Calculated properties

Th₄LiSb₂Te₃ in No. 194, (0001) surface plane | r2SCAN+rVV10 | E_vac − E_F: 3.16 eV
PdAg₂O₂ in No. 71 | r2SCAN+rVV10 | total magnetic moment per atom: 0.00 μB/atom
sodium tetrafluoroantimonate(III) in No. 14 | DD-r2SCANH with spin-orbit coupling | theoretical bandgap energy: 7.72 eV
Nd4O4Se3 in Amm2 | DFT-r2SCAN | V/N: 20.1 Å³/atom; vs observed: volume = 19.66 Å³/atom (293 K, diffraction)
BAs in R3m | DD-r2SCANH with spin-orbit coupling | bandgap difference (lowest direct − fundamental, DD-r2SCANH): 1.42 eV
(Cd, Te)-codoped GaSe (10^17.3 and 10^19.5 cm⁻³, respectively) grown at 900 °C and an anion share of 0.85 | VASP (PBEsol with hybrid band edges) | log₁₀ of the valence-band hole concentration in cm⁻³: 15.85 | log10 of the compensating charge concentration in cm⁻³: 17.06 | supersaturation (μ − μ_sat): -0.372 eV
GaNi₂Nd₂ in No. 71 | DFT-r2SCAN | E_f: -0.46 eV atom⁻¹
CaOHI in No. 62 | an optimally tuned hybrid (PBE-based, with a spin-orbit correction) | excess of the minimum direct energy gap over E_g as predicted by the optimally tuned hybrid: 0.00 eV